SbInSeTe2 [R3m], on the lattice of SbGaSeTe2 / PBE+D3(BJ) / density of states within about 0.2 eV of the Fermi level: 0.136 states/eV per atom
Hf₃Zr₂B₄N [R3m], using the Hf₃Zr₂C₄N cell parameters / GGA-PBE / density of states within about 0.2 eV of the Fermi level: 0.347 states/eV per atom
GaBAsSb [R3m], using the GaBPSb cell parameters / rev-vdW-DF2 / density of states within about 0.2 eV of the Fermi level: 0.406 states/eV per atom
fcc Cu, +2% (001) biaxial strain, out-of-plane dimension fixed / r²SCAN / density of states within about 0.2 eV of the Fermi level: 0.285 states/eV per atom / mean Fermi velocity: 11.46 10⁵ m/s
NiAg₂Cu₄ [I4mm], -3% (001) biaxial strain / revTPSS / density of states within about 0.2 eV of the Fermi level: 0.384 states/eV per atom
VTi₃Si₄ [Pmmm], +1% (001) biaxial strain / GGA-PBE / density of states within about 0.2 eV of the Fermi level: 0.645 states/eV per atom
LiNiSi2 [Cmcm] / GGA-PBE / density of states within about 0.2 eV of the Fermi level: 0.398 states/eV per atom
Ta₂CrN₃ [P6̄m2], under 4 GPa / GGA-PBEsol (remark: doubtful) / density of states within about 0.2 eV of the Fermi level: 0.443 states/eV per atom
Sc₂CO [P6̄m2] / GGA-PBE / density of states within about 0.2 eV of the Fermi level: 0.061 states/eV per atom
Pt₂Ge [P6₃/mmc], using the Ni₂Ge cell parameters / SCAN / density of states within about 0.2 eV of the Fermi level: 0.384 states/eV per atom
TaSi3C2Ge2 [P3m1] / DFT-LDA / density of states within about 0.2 eV of the Fermi level: 0.221 states/eV per atom
Co₄GeSi [P6̄m2] / GGA-PBEsol / density of states within about 0.2 eV of the Fermi level: 0.980 states/eV per atom
HfSnSe₄ [P4/mmm], under 1 GPa / GGA-PBEsol / density of states within about 0.2 eV of the Fermi level: 0.585 states/eV per atom
CoAl₂ [P3̄m1], under 4 GPa / WC / density of states within about 0.2 eV of the Fermi level: 0.610 states/eV per atom / mean Fermi velocity: 4.549 10⁵ m/s / spin polarisation near the Fermi level: -0.01 % / largest spin moment on one atom: 0.384 μB
AgBiGe₂P₄ [I4̄], +2% (001) biaxial strain / DFT-LDA / density of states within about 0.2 eV of the Fermi level: 0.201 states/eV per atom / energy relative to the unstrained cell: 2.769 meV/atom / mean in-plane stress, positive in tension: 0.939 GPa
Co₂B [I4/mcm], +2% (001) biaxial strain / DFT-LDA / density of states within about 0.2 eV of the Fermi level: 1.200 states/eV per atom / spin polarisation near the Fermi level: -45.17 % / largest spin moment on one atom: 0.693 μB / energy relative to the unstrained cell: 10.58 meV/atom / mean in-plane stress, positive in tension: 10.01 GPa [expt.: unstrained Co2B (tetragonal CuAl2-type, I4/mcm): ordered moment 0.8 μB (for Co)]